Simulation summary

| formula | space group | case | theory | remark | result | measured |
|---|---|---|---|---|---|---|
| Be1 Cu2 Ge1 Se4 | I-42m | - | PBEsol | - | bulk modulus 73 GPa | - |
| Al2PtPd intermetallic | P4/mmm | - | r²SCAN+rVV10 | - | volume 14.2 Å³/atom | - |
| titanium gallium boride TiGaB | P-6m2 | -0.5% (0001) biaxial strain | MACE-MPA-0 (machine-learned potential) | without LO-TO splitting | top optical phonon 645 cm-1 | - |
| stannite Cu2HgGeS4 | - | -0.5% (110) biaxial strain | PBEsol | - | volume 19.4 Å³/atom | unstrained Cu2HgGeS4 (I-42m): volume 19.84 Å³/atom (diffraction) |
| cadmium tin oxide CdSnO3 | P21/m | - | WC | - | volume 15.4 Å³/atom | - |
| Dy2 O2 Se1 | P-3m1 | - | MACE-MPA-0 (machine-learned potential) | - | lowest optical phonon at the zone centre (negative if imaginary) 92.67 cm⁻¹ | - |
| scandium yttrium aluminum nitride ScYAl2N4 | P2/m | - | PET-OMAD-S (machine-learned potential) | - | lowest optical phonon at the zone centre (negative if imaginary) 114.6 cm⁻¹; mean lattice thermal conductivity at 300 K 8.105 W/(m K); mean lattice thermal conductivity at 300 K with a single isotope of each element 8.106 W/(m K) | - |
| YInCu2Te4 | P2/m | - | HSE06 | - | energy of formation -0.67 eV/atom | - |
| HfZn intermetallic | P4/nmm | - | r2SCAN | - | energy of formation -0.17 eV/atom | - |
| O1 S2 Sc2 | Cmc21 | - | HSE06+D3(BJ) | - | computed smallest direct gap 2.935 eV; shear modulus (Hill average) 55.60 GPa; Young's modulus (Hill average) 144.4 GPa; Poisson's ratio (Hill average) 0.299; longitudinal speed of sound in a polycrystal 7.333 km/s; transverse speed of sound in a polycrystal 3.929 km/s | - |
| Li2 Na2 S1 Se1 | P4mm | - | r²SCAN+rVV10 | - | mean electron mass 0.31 m_e | - |
| Ca3Mg3Ga2 intermetallic | P-62m | - | PBEsol | - | computed band gap 0.00 eV | - |